DFT results

Compound & Space group & Theory & Remark & net spin moment [μB/atom] & expt. \\
\hline
face-centered cubic Pt & - & PBE & - & 0.00 & - \\
D022 TaPd$_{3}$ & I4/mmm & SCAN & - & 0.00 & - \\
LiCuVO4 & Imma & PBEsol & in its own antiferromagnetic order & 0.00 & saturation moment per atom = 0.1643 μB (single crystal, in a saturating field, along c, 1.3 K, pulsed-field magnetisation) \\
spinel CdFe$_{2}$O$_{4}$ & - & PBE+U & in its own antiferromagnetic order & 0.00 & - \\
Ir1 O2 & P4$_{2}$/mnm & PBE & - & 0.00 & - \\
NaCl-type UN & - & rVV10 & - & 0.68 & - \\
monoclinic MoO2 & P21/c & vdW-DF3-opt2 & - & 0.00 & - \\
Ba2 Gd1 In1 Te5 & Cmc2$_{1}$ & r2SCAN0 & in its own antiferromagnetic order & 0.00 & - \\
Fe2 O9 Se3 & P6$_{3}$/m & rVV10 & in its own antiferromagnetic order & 0.00 & - \\
almandine garnet Fe$_{3}$Al$_{2}$Si$_{3}$O$_{12}$ & - & AM05 & in its own antiferromagnetic order & 0.00 & - \\
KEuSiS4 & P21 & PBE & - & 0.86 & - \\
Ca2Fe2O5 & Pnma & HSEsol & in its own antiferromagnetic order & 0.00 & - \\